Computed values

Calculations on a 2D sheet of BiSbTe3 with HSE06 hybrid DFT yield an electron affinity of 4.39 eV. Calculations on a 2D sheet of InSbSe3 (on the lattice of BiSbSe3) with HSEsol (remark: doubtful) yield an ionization energy of 6.38 eV. With PET-OMat-S (machine-learned potential), we obtain for safflorite (cobalt diarsenide) (Pnnm, No. 58) a volume of 15.6 Å³/atom. When CoAs2 (P21/c) is measured, the volume is 15.42 Å³/atom (diffraction). With DFT (PBEsol), we obtain for orthorhombic Ge2PbSi (Ima2, No. 46) (Ima2 order) an energy of formation of 0.23 eV/atom.